Fe3B7O13Cl (R3c): calculated and measured properties

### Néel temperature
| source | value | notes |
|---|---|---|
| r2SCAN+U | 8.6 K | calculated |
| experiment | 11.5 K | - |

### Density
| source | value | notes |
|---|---|---|
| r2SCAN+U | 3.56 g/cm³ | calculated |
| experiment | 3.576 g/cm³ | trigonal boracite, 298 K, from X-ray cell, X-ray diffraction |
| experiment | 3.44 g/cm³ | congolite, X-ray |

### Lattice constant c
| source | value | notes |
|---|---|---|
| r²SCAN | 21 Å | calculated |
| experiment | 21.065 Å | congolite |
| experiment | 21.05 Å | diffraction |